DFT results

Q: What does r2SCAN meta-GGA give for AlTi7N2 [No. 225]?
A: The density of states within about 0.2 eV of the Fermi level is 0.997 states/eV per atom.

Q: What does DFT (PBEsol) give for B3N2P [No. 156]?
A: The density of states within about 0.2 eV of the Fermi level is 0.064 states/eV per atom, the shear modulus (Hill average) is 188.8 GPa, the Young's modulus (Hill average) is 453.4 GPa, the elastic constant C11 is 462.7 GPa, the elastic constant C12 is 76.64 GPa and the elastic constant C13 is 146.0 GPa.

Q: What does r2SCAN meta-GGA give for Ti2PdSi2 [Immm]?
A: The density of states within about 0.2 eV of the Fermi level is 0.696 states/eV per atom.

Q: What does HSE06 hybrid DFT give for B1 beryllium telluride?
A: The density of states within about 0.2 eV of the Fermi level is 0.212 states/eV per atom and the mean Fermi velocity is 7.293 10⁵ m/s.

Q: What does PBEsol+SOC give for AgCu [Pm-3m] (on the lattice of PdCu)?
A: The density of states within about 0.2 eV of the Fermi level is 0.270 states/eV per atom and the mean Fermi velocity is 12.92 10⁵ m/s.

Q: What does OFR2 give for CoTiSi [No. 189] (-1.2% uniaxial deformation along [11-20])?
A: The density of states within about 0.2 eV of the Fermi level is 0.660 states/eV per atom, the energy relative to the unstrained cell is 1.582 meV/atom and the uniaxial stress, positive in tension is -3.264 GPa.

Q: What does LDA (VWN) give for Sn6O [No. 162]?
A: The density of states within about 0.2 eV of the Fermi level is 0.576 states/eV per atom.

Q: What does rMS-RPBEl give for dititanium nitride (Ti2N) [No. 162]?
A: The density of states within about 0.2 eV of the Fermi level is 0.796 states/eV per atom.

Q: What does AM05+SOC give for AlRuMnW [No. 216]?
A: The density of states within about 0.2 eV of the Fermi level is 0.301 states/eV per atom.

Task: estimate the LAK result for TiMoSi3C5 [No. 156].
Answer: density of states within about 0.2 eV of the Fermi level 0.290 states/eV per atom

Q: What does r2SCAN meta-GGA give for Al4PtRh3 [No. 47]?
A: The density of states within about 0.2 eV of the Fermi level is 0.250 states/eV per atom.

Q: What does r2SCAN+D3(BJ) give for AgPt6Sb [No. 225]?
A: The density of states within about 0.2 eV of the Fermi level is 0.678 states/eV per atom.

Q: What does OFR2 give for fcc gold (-3% uniaxial deformation along [001])?
A: The density of states within about 0.2 eV of the Fermi level is 0.281 states/eV per atom, the mean Fermi velocity is 13.64 10⁵ m/s, the Drude plasma energy (mean over directions) is 8.987 eV, the Drude plasma energy (in the basal plane) is 9.008 eV, the Drude plasma energy (along c) is 8.945 eV and the resistivity times mean free path, ρλ (mean over directions) is 8.394 10⁻¹⁶ Ω m².
Experiment gives unstrained Au (Fm-3m) a plasma energy of 9 eV and a plasma energy of 9 eV (Drude, interband term separate).

Q: What does DFT (PBEsol) give for VTa2Ge6 [No. 21]?
A: The density of states within about 0.2 eV of the Fermi level is 0.454 states/eV per atom, the shear modulus (Hill average) is 114.5 GPa, the Young's modulus (Hill average) is 277.4 GPa, the Poisson's ratio (Hill average) is 0.211, the longitudinal speed of sound in a polycrystal is 5.534 km/s and the transverse speed of sound in a polycrystal is 3.349 km/s.

Q: What does DFT (PBEsol) give for Mg6IrPd2 [P-3m1]?
A: The density of states within about 0.2 eV of the Fermi level is 0.366 states/eV per atom.

Q: What does vdW-DF3-opt1 give for LaBa3 [No. 187] (lattice parameters set to Ba3Sr values)?
A: The density of states within about 0.2 eV of the Fermi level is 1.598 states/eV per atom.

Q: What does TPSS give for Ti3AlC [Pm-3m] (+1.2% biaxial strain in the (001) plane)?
A: The density of states within about 0.2 eV of the Fermi level is 0.614 states/eV per atom, the energy relative to the unstrained cell is 3.930 meV/atom and the mean in-plane stress, positive in tension is 4.298 GPa.

Task: estimate the DFT-LDA result for Ga2Ti6P [No. 189].
Answer: density of states within about 0.2 eV of the Fermi level 0.867 states/eV per atom

Q: What does optB86b-vdW give for ZnCu2Sr2 [No. 71]?
A: The density of states within about 0.2 eV of the Fermi level is 0.508 states/eV per atom.

Q: What does HSE06 hybrid DFT give for GaAu2Mn [No. 225] (+2.4% uniaxial deformation along [110])?
A: The density of states within about 0.2 eV of the Fermi level is 0.278 states/eV per atom, the spin polarisation near the Fermi level is -15.48 % and the largest spin moment on one atom is 4.498 μB.

Task: estimate the HSE06 hybrid DFT result for Zn3AuPt2 [No. 123] (pressurized to 1.5 GPa).
Answer: density of states within about 0.2 eV of the Fermi level 0.197 states/eV per atom

Q: What does SCAN+rVV10 give for GaIr3La2 [No. 166]?
A: The density of states within about 0.2 eV of the Fermi level is 0.478 states/eV per atom.

Task: estimate the DFT (PBEsol) result for NbTiCN [No. 164].
Answer: density of states within about 0.2 eV of the Fermi level 0.396 states/eV per atom, shear modulus (Hill average) 172.6 GPa, Young's modulus (Hill average) 430.8 GPa, elastic constant C11 517.8 GPa, elastic constant C12 152.4 GPa and elastic constant C13 140.6 GPa
Measurements on NbTiCN (alloy, Fm-3m) find a Young's modulus of 460 GPa (sound velocity).

Task: estimate the DFT (PBEsol) result for Fe5Hf [No. 216] (pressurized to 7.5 GPa).
Answer: density of states within about 0.2 eV of the Fermi level 0.980 states/eV per atom, spin polarisation near the Fermi level -24.98 % and largest spin moment on one atom 2.764 μB